Simulation summary

monoclinic ordered NbMo$_{2.5}$W$_{2.5}$ [P2/c], +0.5% isotropic strain within the (001) plane / HISS / near-Fermi-level density of states (DOS, window half-width ≈ 0.4 eV) 0.331 states/eV per atom / strain energy 1.487 meV/atom / average in-plane normal stress (+ tensile, − compressive) 2.924 GPa
hexagonal Ti$_2$S [P6$_3$/mmc] / r2SCAN+SOC / near-Fermi-level density of states (DOS, window half-width ≈ 0.2 eV) 0.691 states/eV per atom
trigonal TiMo$_2$Se$_6$ [P3m1], [1-100]–[11-20] shear strain: +5.4% / v2-sregTM (remark: doubtful: the average over energy may be far from the value at the Fermi level itself, and can even change the other way) / near-Fermi-level density of states (DOS, window half-width ≈ 0.2 eV) 0.153 states/eV per atom
YbBiO4 [I41/amd] / PET-OMat-S (machine-learned potential) (remark: without LO-TO splitting) / maximum zone-center phonon frequency (no LO-TO splitting) 662 cm^-1
C5H10N2O5 [C2/c], at 1 GPa / DD-r2SCANH / calculated band gap E$_g$ 8.85 eV
tetragonal TiCo$_5$Al$_4$ [P4/mmm] / DFT-PBEsol / formation enthalpy -0.60 eV per atom
Ba2LaRuO6 [R-3] / evGW@r2SCAN / calculated band gap E$_g$ 2.48 eV
PdCo2Sn2 [Pmma] / DFT-r2SCAN / near-Fermi-level density of states (DOS, window half-width ≈ 0.2 eV) 0.593 states/eV per atom / DOS spin polarization near E$_F$ -27.14 % / largest on-site spin moment 1.089 μB
orthorhombic CuNiO$_2$ [Pmmm], under uniaxial strain of +0.5% in the [010] direction / DFT-PBEsol / V/N 10.1 Å3/atom
UCo2Ge2 [I4/mmm] / PBEsol+SOC / magnetization M 0.46 μ_B/atom
rhombohedral ScInSeTe$_2$ [R-3m], R-3m site ordering, fraction of unlike pairs = 33% / HSE06+D3(BJ) / calculated band gap E$_g$ 0.69 eV
rhombohedral AgBC$_4$PN$_3$ [R3m], under uniaxial strain of -1.2% in the [11-20] direction / PET-OMat-S (machine-learned potential) / V/N 20.8 Å3/atom
monoclinic Zr$_2$Ir$_2$Cu [C2/c] / DFT-PBEsol / calculated band gap E$_g$ 0.00 eV
HfWNbC3 [P3m1], on the lattice of TiWNbC3 / WC / near-Fermi-level density of states (DOS, window half-width ≈ 0.2 eV) 0.330 states/eV per atom
triclinic HfNb$_3$In$_2$ [P1], -3% isotropic strain within the (001) plane / DFT-PBEsol / near-Fermi-level density of states (DOS, window half-width ≈ 0.4 eV) 0.745 states/eV per atom / strain energy 25.71 meV/atom / average in-plane normal stress (+ tensile, − compressive) -7.595 GPa
rhombohedral Mg$_2$Hg$_3$Zn$_2$Te$_7$ [R3m] / SevenNet-0+D3(BJ) (machine-learned potential) / single-crystal elastic constant C44 8.27 GPa / ν (Hill average) 0.394 / v$_L$ (polycrystal) 2.966 km/s / polycrystalline transverse sound velocity 1.242 km/s / Θ$_D$ (elastic) 131.2 K
orthorhombic MnAg$_6$Pt$_2$ [Immm], magnetic moments reversed on every other (110) plane / DFT-PBEsol / V/N 15.9 Å3/atom
CoPd4Ni8 [C2/m] / DFT-r2SCAN / near-Fermi-level density of states (DOS, window half-width ≈ 0.4 eV) 1.112 states/eV per atom / DOS spin polarization near E$_F$ -74.89 % / largest on-site spin moment 2.069 μB
hexagonal MoMnNi$_6$ [P-6m2] / DFT-HSE06 (remark: doubtful: the cell isn't fully relaxed) / magnetization M 0.94 μ_B/atom
trigonal HfPtS$_3$Te [P3m1], under uniaxial strain of +3% in the [0001] direction / HSE12s / strong-absorption onset (α = 10 μm⁻¹) 1.893 eV / 193 nm refractive index 2.767 / imaginary refractive index (193 nm) 1.739
triclinic C$_3$H$_3$N$_7$O$_3$ [P-1], +0.8% isotropic strain within the (100) plane / PET-MAD-S 1.6+D3(BJ) (machine-learned potential) / V/N 10.9 Å3/atom [lab value: unstrained C3H3N7O3 (P-1): volume 10.86 Å³/atom (150 K, diffraction)]
L21 Co$_2$FeGa / MGGAC / near-Fermi-level density of states (DOS, window half-width ≈ 0.2 eV) 0.428 states/eV per atom / mean Fermi speed 4.508 10⁵ m/s / DOS spin polarization near E$_F$ -14.31 % / largest on-site spin moment 2.972 μB
trigonal In$_2$Ga$_2$N$_3$As [P3m1], under uniaxial strain of -0.8% in the [0001] direction / DFT-r2SCAN / calculated band gap E$_g$ 0.00 eV
tetragonal Nb$_4$ZrFe$_5$ [P4/mmm], pressurized to 6 GPa / N12 / near-Fermi-level density of states (DOS, window half-width ≈ 0.2 eV) 0.923 states/eV per atom / DOS spin polarization near E$_F$ 65.12 % / largest on-site spin moment 1.080 μB
monoclinic ordered Cs$_{1.5}$K$_{1.5}$H$_2$F [C2] / DFT-PBEsol / calculated direct band gap 2.893 eV
trigonal PtSn$_2$Nb$_2$S$_{10}$ [P-3m1], pressurized to 4 GPa / r2SCAN+D3(BJ) / V/N 19.1 Å3/atom
trigonal FeSb$_2$O$_6$ [P-31m] / DFT-PBEsol / magnetization M 0.45 μ_B/atom
orthorhombic WOs$_3$ [Pmmn] / r2SCAN+rVV10 / near-Fermi-level density of states (DOS, window half-width ≈ 0.2 eV) 0.761 states/eV per atom
TiV2CrC4 [R3m] / DFT-r2SCAN / near-Fermi-level density of states (DOS, window half-width ≈ 0.2 eV) 0.491 states/eV per atom
trigonal CoCu [P-3m1], pressurized to 10 GPa / DFT-PBEsol / length of lattice vector a 2.441 Å / c 12.05 Å / ρ 9.817 g/cm^3 / ⟨d$_{NN}$⟩ 2.417 Å / shortest Co–X distance (X in the first shell) 2.394 Å / longest center-to-vertex distance in the Co coordination polyhedron 2.479 Å
tetragonal Hf$_2$RhCu$_3$ [P4mm] / DFT-r2SCAN / V/N 15.2 Å3/atom
monoclinic Au$_2$InSeS$_2$ [Cc] / DFT-PBEsol / V/N 22.5 Å3/atom